Benchmark for Na3VF6 (P21/c)

Volume: calculated: PBE 13.12 Å³/atom; r2SCAN+U 12.33 Å³/atom | experiment: 12.56 Å³/atom (diffraction)
Density: calculated: r2SCAN+U 3.15 g/cm³; PBE 2.96 g/cm³ | experiment: 3.09 g/cm³ (cryolite, powder)